Calculated properties

- SnGeTe3 [Ima2]: MS-PBEl density of electronic states g(E) within roughly 0.2 eV on either side of the Fermi level 0.386 states/eV per atom
- AgNCO [Cmcm], Cu substituting for Ag, 12.5% Cu: CAM-B3LYP calculated largest spacing between adjacent energy levels near the Fermi level 6.403 eV, calculated energy separation between the highest filled and lowest empty states 6.403 eV; vs observed: undoped AgNCO (Cmcm): optical gap 4.0 eV (optical)
- LaPdNiSb2 [P4/nmm]: PET-OMat-S (machine-learned potential) incompressibility 94 GPa
- MgSc<sub>2</sub>O [R3m]: HSE06 hybrid DFT density of electronic states g(E) within roughly 0.2 eV on either side of the Fermi level 0.593 states/eV per atom, mean magnitude of the group velocity on the Fermi surface 3.618 10⁵ m/s
- (110) Sc<sub>2</sub>RuPd surface [P4/mmm], film thickness 9.1 Å: HSE06 hybrid DFT calculated bandgap energy 0.00 eV
- Cs<sub>2</sub>V<sub>5</sub>O<sub>13</sub> [I4mm], neutral Va<sub>O</sub> defect (site 3 of 4), supercell size: 40 atoms, reference: pure elements: r2SCAN meta-GGA E<sub>form</sub> 4.09 eV
- VSe<sub>2</sub>H [R3m]: rVV10 lowest Γ-point phonon frequency excluding acoustic modes (imaginary reported as negative) 136.3 1/cm
- Co2Ni3Al5 [P4/mmm]: optB88-vdW density of electronic states g(E) within roughly 0.4 eV on either side of the Fermi level 0.513 states/eV per atom